Computed values

Compound, Symmetry, System, measured, Functional, Remark, Result
α-Si3N4, P31c, "Ge substituting for Si (site 2 of 2), 1 in 12", "undoped Si3N4 (P31c): optical gap 5.6 eV (powder, diffuse reflectance edge)", r2SCAN+rVV10, -, calculated widest gap near the Fermi level 4.793 eV; calculated gap between filled and empty levels 4.793 eV
GeSb2Se2Te2, R3m, "neutral H interstitial, 28-atom cell", -, r2SCAN+rVV10, -, calculated widest gap near the Fermi level 0.533 eV; calculated gap between filled and empty levels 0.000 eV
GaKF4, I-4m2, "In replacing Ga, substituted fraction x = 1/5", -, DFT-LDA, -, calculated widest gap near the Fermi level 4.632 eV; calculated gap between filled and empty levels 4.632 eV
cubic GaP, -, "neutral Ga-on-P antisite, supercell size: 32 atoms", "undoped GaP (cubic, F-43m): band gap 2.26 eV (300 K)", r2SCAN+D3(BJ)-ATM, "doubtful: the moment doesn't fit the electron count, so bands are partly filled on this k-mesh", calculated widest gap near the Fermi level 1.168 eV; calculated gap between filled and empty levels 0.000 eV
Ga4TeSe2S, P3m1, -, -, r2SCAN+D4, -, calculated widest gap near the Fermi level 0.812 eV; calculated gap between filled and empty levels 0.812 eV
rock-salt RbI, -, "neutral I vacancy defect, supercell size: 32 atoms", undoped RbI (Fm-3m): band gap 6.2 eV (at an uncertain temperature), HSE06 hybrid DFT, -, calculated widest gap near the Fermi level 3.755 eV; calculated gap between filled and empty levels 0.323 eV; net spin moment of the cell 1 μB; largest spin moment on one atom 0.007 μB
KNaSb2O6, R3, "neutral Sb vacancy (site 1 of 2), 30-atom cell", -, HSE06@PBE, doubtful, calculated widest gap near the Fermi level 1.699 eV
tetragonal NaBH4, P4_2/nmc, -, -, PBE0@PBE, -, calculated widest gap near the Fermi level 8.233 eV; calculated gap between filled and empty levels 8.233 eV
ordered Ca2Si0.5Ge0.5, P4/mmm, "P replacing Ge, substituted fraction x = 1/4", -, GGA-PBEsol, -, calculated widest gap near the Fermi level 0.394 eV; calculated gap between filled and empty levels 0.000 eV
Ti2ThO6, C2/c, "neutral Th interstitial, supercell size: 36 atoms", -, HSEsol, -, calculated widest gap near the Fermi level 3.172 eV; calculated gap between filled and empty levels 1.159 eV
GaInO3, R-3, "Zn replacing Ga, substituted fraction x = 1/8", "undoped GaInO3 (β-Ga2O3 type, C2/m): band gap 3.3 eV (approximate)", vdW-DF-C09, -, calculated widest gap near the Fermi level 1.158 eV; calculated gap between filled and empty levels 0.000 eV
ordered Mg0.25Zn0.75O, P-4m2, "F replacing O (next to 4 Zn), substituted fraction x = 1/16", "Mg0.25Zn0.75O (alloy, P63mc): band gap 3.83 eV (film, optical absorption)", revPBE+D3(BJ), -, calculated widest gap near the Fermi level 1.336 eV; calculated gap between filled and empty levels 0.000 eV
ordered Sn0.2Si0.8C, P3m1, -, -, HSEsol, -, calculated widest gap near the Fermi level 1.665 eV; calculated gap between filled and empty levels 1.665 eV
ordered In0.5Al0.5N, Cm, "P replacing N (site 6 of 6), substituted fraction x = 1/18", "In0.5Al0.5N (alloy, wurtzite, P63mc): optical gap 2.56 eV (film, sputtered on sapphire, degenerate n-type 10^20-10^21 cm-3, Burstein-Moss shifted)", PBE0@PBE, -, calculated widest gap near the Fermi level 2.318 eV; calculated gap between filled and empty levels 2.318 eV
AlGaIn2P4, Cm, "Si replacing In (site 1 of 2), with 25% silicon and -2% equibiaxial strain parallel to (001) in the ordered crystal's frame", "undoped Al0.25Ga0.25In0.5P (alloy, F-43m): band gap 2.25 eV (disordered alloy, at direct-indirect crossover composition)", DFT-LDA, -, calculated widest gap near the Fermi level 0.935 eV; calculated gap between filled and empty levels 0.000 eV
ZrNCl, -, "neutral Zr vacancy in a sheet, 24-atom cell", -, PBE0@PBE, doubtful, calculated widest gap near the Fermi level 2.176 eV; net spin moment of the cell 2 μB